formula  symmetry  case  functional  remark  result  measured
trigonal SiNb$_{2}$N$_{3}$(10$\bar{1}$0) slab  P$\bar{3}$m1, trigonal  slab thickness = 5.0 Å  DFT (PBE)  doubtful  density of states within about 0.2 eV of the Fermi level 0.264 states/eV per atom  -
rhombohedral cadmium chloride  R$\bar{3}$m, rhombohedral  sheet, thickness of 4 layers  PBE+D3(BJ)  -  cleavage energy 0.20 J/m²  -
PbSi2Ge3  P3m1  -  DFT (PBE)  -  lattice constant a 4.127 Å; lattice constant c 10.34 Å; density 5.241 g/cm³; mean distance to the nearest neighbour 2.481 Å; shortest distance between two atoms 2.415 Å  -
zinc-blende ZnSe(110) slab  -  slab thickness = 16.2 Å  r2SCAN meta-GGA  -  ionization energy 6.00 eV  ionisation energy = 6.82 eV ((110) face, photothreshold)
monoclinic GaAl$_{3}$As$_{2}$SbP  Pm, monoclinic  neutral gallium-on-phosphorus antisite defect (Ga$_\text{P}$), pure-element reservoirs, 32-atom supercell  DFT (PBEsol)  -  formation energy 2.42 eV  -
Mn3Ir  P63/mmc  (10-10) surface, 8.8 Å film  DFT-LDA  doubtful  work function 4.77 eV  -
β-lithium phosphate  -  manganese replacing lithium (Mn$_\text{Li}$) (site 1 of 2), doped with 16.7% manganese  r2SCAN meta-GGA  doubtful: the cells may differ in a second way, such as a distortion that only some of them made, so their differences needn't come from the stated change  largest spin moment on one atom 4.048 μB  -
anti-ThCr2Si2-type Ce$_{2}$BiO$_{2}$  -  -  DFT (PBE)  -  volume 21.3 Å³ per atom  volume = 22.35 Å³/atom (diffraction)
orthorhombic zirconium titanium silicide ZrTiSi$_{2}$(010) slab  Pmn2$_{1}$, orthorhombic  slab thickness = 20.3 Å  r2SCAN meta-GGA  -  density of states within about 0.2 eV of the Fermi level 0.429 states/eV per atom  -
trigonal intermetallic La$_{2}$Pd$_{4}$CdPb(10$\bar{1}$0) slab  P$\bar{3}$m1, trigonal  slab thickness = 8.1 Å  PET-MAD-S 1.6 (machine-learned potential)  -  surface energy 1.30 J/m²  -
B1 magnesium telluride(110) slab  -  slab thickness = 16.7 Å  PBEsol+D3(BJ)  -  ionization energy 4.77 eV  -
rhombohedral indium aluminum oxide InAlO$_{3}$  R3c, rhombohedral  -  MACE-MPA-0 (machine-learned potential)  -  shear modulus (Hill average) 91.25 GPa; Young's modulus (Hill average) 231.6 GPa; elastic constant C11 344.3 GPa; elastic constant C12 148.2 GPa; elastic constant C13 84.69 GPa; elastic constant C33 231.4 GPa  -
coesite (silica)  C2/c, monoclinic  silver replacing silicon (Ag$_\text{Si}$) (site 1 of 2), 1/8 substitution  DFT (PBEsol)  -  substitution energy 12.02 eV  -
cubic lanthanum yttrium aluminum oxide LaY$_{3}$Al$_{4}$O$_{12}$  Im$\bar{3}$m, cubic  -  r2SCAN+D3(BJ)-ATM  -  hole mass (harmonic mean over directions) 0.796 m_e; highest zone-centre vibration of the computed cell 820.5 cm⁻¹  -
YScO3  R32  F substituting for O (site 1 of 2), 1 in 18  DFT (PBEsol)  -  theoretical widest gap near the Fermi level 4.211 eV; theoretical gap between filled and empty levels 0.000 eV  YScO3 (amorphous): band gap = 6.0 eV (film)
monoclinic GeSi$_{2}$N$_{4}$  Pm, monoclinic  neutral missing germanium atom (V$_\text{Ge}$) (site 2 of 2), pure-element reservoirs, 28-atom supercell  DFT (PBEsol)  -  formation energy 9.33 eV  -
L12 Pd3Pt  Pm-3m  -  DFT (PBE)  -  shear modulus (Hill average) 51.58 GPa; Young's modulus (Hill average) 141.8 GPa; energy of mixing from Pd and Pt in the Fm-3m structure -22.94 meV/atom; Poisson's ratio (Hill average) 0.375; longitudinal speed of sound in a polycrystal 4.303 km/s; transverse speed of sound in a polycrystal 1.924 km/s  -
rhombohedral intermetallic CoPd  R$\bar{3}$m, rhombohedral  -  MEAM (force field)  -  volume 13.2 Å³ per atom  -
cubic tantalum carbide(110) slab  F$\bar{4}$3m, cubic  slab thickness = 13.6 Å  DFT-LDA  -  density of states within about 0.2 eV of the Fermi level 0.378 states/eV per atom  -
CrB-type calcium monosilicide(100) slab  -  slab thickness = 9.0 Å  PET-OMat-S (machine-learned potential)  -  surface energy 0.87 J/m²  -
rhombohedral NbSTe  R3m, rhombohedral  sheet, layer number N = 1  DFT-LDA  doubtful  work function 5.42 eV  -
cubic magnesium zinc sulfide MgZn$_{3}$S$_{4}$  P$\bar{4}$3m, cubic  -  WC  -  energy of mixing from ZnS and MgS in the F-43m structure 11.86 meV/atom  -
ZrAsBr  P3m1  sheet, 3 layers  PBE+D3(BJ)  -  electron effective mass 1.39 electron masses  -
CeSnO4  I41/amd  -  DFT (PBE)  -  highest zone-centre vibration of the computed cell 721.6 cm⁻¹; shear modulus (Hill average) 33.16 GPa; Young's modulus (Hill average) 91.90 GPa; elastic constant C11 214.2 GPa; elastic constant C12 70.96 GPa; elastic constant C13 99.29 GPa  -
Pb2SnSe3  P-3m1  Cl substituting for Se (next to 6 Pb), 1 in 12  DFT (PBEsol)  -  theoretical gap between filled and empty levels 0.000 eV  -
orthorhombic indium aluminum arsenide In$_{2}$AlAs$_{3}$  Imm2, orthorhombic  -  DFT (PBEsol)  -  volume 26.2 Å³ per atom  -
trigonal tantalum tungsten molybdenum nitride TaWMoN$_{3}$  P3m1, trigonal  -  DFT (PBEsol)  -  lattice constant a 2.880 Å; lattice constant c 8.553 Å  -
cubic thallium hexachlorostannate  Fm$\bar{3}$m, cubic  -  HSE06@PBE  -  theoretical band gap 3.64 eV  -
tetragonal CSi$_{5}$N$_{8}$  I$\bar{4}$, tetragonal  -  DFT (PBEsol)  -  lattice constant a 6.370 Å; lattice constant c 6.162 Å  -
orthorhombic ZnCdIn$_{2}$Al$_{2}$O$_{8}$  Imm2, orthorhombic  -  DFT (PBE)  -  electron effective mass 0.23 electron masses  -
YZrRu2Cu2  P3m1  -  PET-OMat-S (machine-learned potential)  -  bulk modulus 129 GPa  -
tetragonal SnGeO$_{4}$(001) slab  P$\bar{4}$2$_{1}$m, tetragonal  slab thickness = 12.2 Å  PBE+D3(BJ)  doubtful: it includes the strain energy of another functional's geometry  surface energy 2.39 J/m²  -